DFT results

We ran HISS on As1 Fe3 (space group Pm3̄n, No. 223) and found that its mean density of states in a window of roughly ±0.2 eV centred on EF is 0.106 states/eV per atom, its spin polarisation near the Fermi level is -60.99 % and its max. atomic spin moment ms is 3.113 μ_B.
When Fe5 Ga1 In2 (space group P4/mmm, No. 123) (at 5 GPa) is calculated with PBEsol, the mean density of states in a window of roughly ±0.4 eV centred on EF is 0.963 states/eV per atom, the spin polarisation near the Fermi level is -47.53 % and the max. atomic spin moment ms is 2.640 μ_B.
We ran SevenNet-0 (machine-learned potential) on Fe7 Ni1 (space group I4/mmm, No. 139) and found that its bulk modulus is 104 GPa.
When C₂H₆N₁₀S₂ (space group P1̄, No. 2) is calculated with rVV10 (remark: without LO-TO splitting), the ω_max(Γ) is 2914 cm⁻¹.
When Sc6MgZnO2 (space group Fm-3m) is calculated with PBEsol, the atomic volume is 16.8 Å³/atom.
We ran WC on TaMnIrNi (space group Pmmm) (remark: doubtful) and found that its magnetocrystalline anisotropy per atom (positive favours an easy axis over an easy plane) is -0.235 meV atom⁻¹ and its K_MCA (> 0 for an easy axis) is -2.839 MJ/m³.
When C₂₂H₁₂Se₄ (space group P1̄, No. 2) is calculated with DD-RSH-CAM+SOC, the calculated direct band gap is 3.088 eV.
When C₄H₂₁NO₆ (space group P2₁/m, No. 11) (at 0.5 GPa) is calculated with CHGNet 0.3.0+D3(BJ) (machine-learned potential), the wavenumber of the lowest-lying optical phonon at the Brillouin zone centre (negative if imaginary) is 38.93 cm⁻¹.
We ran MACE-MPA-0 (machine-learned potential) on Mg4IrAuIn2 (space group P-6m2) and found that its Hill shear modulus is 23.44 GPa, its Young's modulus (Voigt–Reuss–Hill average) is 63.34 GPa, its elastic constant C11 is 110.2 GPa, its elastic constant C12 is 85.96 GPa, its elastic constant C13 is 27.23 GPa and its elastic constant C33 is 139.9 GPa.
We ran r²SCAN on silver arsenate (Ag₃AsO₄) (space group P4̄3n, No. 218) (at 2 GPa) and found that its lattice constant a is 6.100 angstrom, its crystallographic density Dx is 6.766 g cm⁻³, its average nearest-neighbor distance is 1.949 angstrom, its minimum distance from O to its nearest neighbors is 1.708 angstrom, its largest O–ligand distance in the first coordination shell is 1.708 angstrom and its relative volume variation is -2.141 %. Measurements on Ag3AsO4 (P-43n) at ambient pressure find a density of 6.657 g/cm³. Measurements on Ag3AsO4 (cubic (H2_1), P-43n) at ambient pressure find a = 6.12 Å.
When Mg1 Pt4 Sc5 (space group P4/mmm, No. 123) is calculated with r²SCAN, the calculated band gap is 0.00 eV.
When Ba1 Cr1 S2 (space group P4/nmm, No. 129) is calculated with PBEsol, the lattice constant a is 4.534 angstrom, the unit cell dimension c is 8.934 angstrom, the crystallographic density Dx is 4.583 g cm⁻³, the average nearest-neighbor distance is 2.540 angstrom, the minimum distance from Cr to its nearest neighbors is 2.348 angstrom and the largest Cr–ligand distance in the first coordination shell is 2.395 angstrom.
We ran evGW0@PBEsol on O3 Pd1 Te1 (space group P2₁/m, No. 11) (+1% biaxial strain in the (001) plane) and found that its calculated band gap is 1.77 eV.
We ran DD-RSH-CAM on BaZrO3 (space group R-3) (on the lattice of SrZrO3) and found that its calculated band gap is 6.99 eV. When unstrained BaZrO3 (cubic perovskite, Pm-3m) is measured, the band gap is 5.3 eV.
We ran HISS on Ni5 Sn1 (space group R32, No. 155) (spins ferromagnetic) and found that its mean density of states in a window of roughly ±0.4 eV centred on EF is 0.302 states/eV per atom, its spin polarisation near the Fermi level is -12.96 % and its max. atomic spin moment ms is 0.983 μ_B.
We ran r²SCAN on SrAl2O4 (space group P21) (-0.5% biaxial strain in the (100) plane) and found that its atomic volume is 13.6 Å³/atom. Experiment gives unstrained SrAl2O4 (P21) a volume of 13.71 Å³/atom (diffraction).
We ran PBEsol on Cr1 Cs1 O6 S1 (space group P312, No. 149) (spins up-up-down) and found that its magnetic moment is 0.04 Bohr magnetons per atom.
When SnPtS4 (space group P2/m) is calculated with SCAN, the orientationally averaged effective hole mass (harmonic average) is 0.816 m_e.
When FeCo6Ge (space group P-6m2) is calculated with PBEsol+SOC, the magnetic moment is 1.28 Bohr magnetons per atom.
We ran TASK on Se8 V1 W3 (space group Pmm2, No. 25) (-1.5% biaxial strain in the (010) plane) and found that its mean density of states in a window of roughly ±0.4 eV centred on EF is 0.248 states/eV per atom.
We ran WC on SrNi2P2 (space group I4/mmm) and found that its calculated band gap is 0.00 eV. In the lab, SrNi2P2 (phase not stated) shows a band gap of 0 eV (a metal, no gap).
We ran PBEsol on Y3ZrAs4 (space group Cmmm) and found that its atomic volume is 22.5 Å³/atom.
When Br2 Ge1 O2 Sn1 (space group P4mm, No. 99) is calculated with LDA, the atomic volume is 17.4 Å³/atom.
When Al1 Cr2 O6 Sc1 (space group R3, No. 146) is calculated with HSE06, the bulk modulus is 230 GPa.